Computed values

PBEsol run on ordered SrHf0.5Ti0.5O3 in P4/mmm, #123 (remark: doubtful: it includes the strain energy of another functional's geometry) finished: energy of formation = -3.28 eV per atom
vdW-DF-cx run on O2 Pb3 Se1 in I4/mmm, #139 finished: volume = 22.2 Å³ per atom
PBEsol run on Pb7 Sn1 in Pmm2, #25, under 2 GPa finished: lattice constant a = 4.812 Å, lattice constant b = 9.572 Å, lattice constant c = 6.630 Å, density = 8.533 g/cm³, mean distance to the nearest neighbour = 2.899 Å, mean distance from the Pb site to its 4 nearest neighbours = 2.923 Å
PBEsol run on ordered TlGaSe0.5Te1.5 in Cmcm, #63 finished: energy relative to the Fmm2 order = -1.419 meV/atom
HSE06 run on O3 Sr1 Ti1 in R3m, #160 finished: computed band gap = 3.32 eV [experiment: O3 Sr1 Ti1 (cubic perovskite, Pm-3m): band gap = 3.25 eV]
BLYP run on stishovite (SiO2) in P42/mnm finished: elastic constant C33 = 643.2 GPa, elastic constant C44 = 219.2 GPa, Poisson's ratio (Hill average) = 0.198, longitudinal speed of sound in a polycrystal = 11.15 km/s, transverse speed of sound in a polycrystal = 6.839 km/s, elastic Debye temperature = 1109 K [experiment: C33 = 776 GPa (stishovite (rutile structure), 298 K), C44 = 252 GPa (stishovite (rutile structure), 298 K), Poisson's ratio = 0.204 (ultrasonic sound velocities), longitudinal speed of sound = 11.7 km/s (stishovite, 298 K, isotropic average from elastic moduli), transverse speed of sound = 7.16 km/s (stishovite, 300 K), Debye temperature = 1217 K (stishovite, 298 K, from elastic constants, from room-temperature elastic moduli)]
HSE06@PBE run on O6 Pb1 Sr1 Zr2 in Pmm2, #25, at the lattice parameters of CaPbZr2O6 finished: computed smallest direct gap = 4.879 eV
PBEsol run on Fe2 Ni1 Pt1 in Pmm2, #25 finished: longest distance from Fe to its first shell of neighbours = 2.678 Å